Calculated properties

formula  symmetry  case  functional  mean atomic volume [A^3/atom]  experiment
Au₃Ni  P6₃/mmc  -  r2SCAN+rVV10  15.6  -
RbMg₄SbBi₂  P4/mmm  -  r²SCAN  32.2  -
CaNi₂PtAl₂  Cmmm  -  r²SCAN  15.7  -
B11 TiAu  P4/nmm  -  PBEsol  16.4  TiAu (Pm-3m): volume 17.23 Å³/atom (diffraction)
Zr₃NiO  Cmcm  +2% isotropic strain within the (001) plane  PBEsol  16.0  -
CsRbMg₂Sb₂  P4mm  -  PBEsol  34.5  -
Sc2C  Pnnm  -  PBEsol  16.5  -
BaPbF₆  R-3  -  SevenNet-l3i5 (machine-learned potential)  16.4  BaPbF6 (R-3m): volume 15.08 Å³/atom (diffraction)
HfAgGa₂  P4/mmm  -  optB86b-vdW  17.1  -
Hf₃N₄  R-3m  -  PET-MAD-S 1.6 (machine-learned potential)  11.9  Hf3N4 (I-43d): volume 10.75 Å³/atom (diffraction)
Sr₂CdBi₂  Cmc2₁  -  r²SCAN  35.8  -
WTiMo₂S₈  P-6m2  -  HSE06+D3(BJ)  17.0  -
Sn₂Sb₂Te₅  P-3m1  -  LDA  31.0  -
W₆IrAl  Pm-3  -  MS-B86bl  15.4  -
Pd₃In  Pm-3m  -1.6% strain applied along the [110] axis  WC  15.8  -
ordered Sc₀.₄In₀.₆N  Imm2  -  PET-OMat-S (machine-learned potential)  15.5  -
TaW₅  Cmmm  -  HSE06  16.1  -
ScCuHfS4  Imma  -  r²SCAN  20.0  -
ZrGe5N8  R-3m  -  MS1  10.7  -
Sc4Ti2MgZnN2  I4/mmm  -  TM  16.3  -
Zn₂TiO₄  Imma  -  r2SCAN+rVV10  10.7  Zn2TiO4 (P4322): volume 10.81 Å³/atom (diffraction)
InAl₂P₂Bi  P3m1  -  PBEsol  25.0  -
Ti4Fe  I4/m  +0.8% biaxial strain in the (001) plane  PBEsol  15.0  -
Mo₂MnVPt₄  Cmmm  -  PET-OMat-S (machine-learned potential)  14.7  -
Y₃HfN₄  Cmmm  -  WC  13.4  -
IrRhAgGa  F-43m  -  optB86b-vdW  14.7  -
N₃SO₂F  Cc  at 1.5 GPa  r2SCAN+D3(BJ)  12.7  -
AuIn₂SnBi  P3m1  -  r²SCAN  27.4  -
Al₅P₂As₂Bi  R3m  -  PBEsol  23.3  -
Hf₂Rh  P-3m1  -  SevenNet-l3i5 (machine-learned potential)  19.0  -
beta-cristobalite SiO₂  I-42d  +1% strain applied along the [110] axis  PBEsol  15.5  unstrained SiO2 (P3121): volume 12.58 Å³/atom (diffraction)
Pd₄Au  C2/m  -  r2SCAN+SOC  15.4  -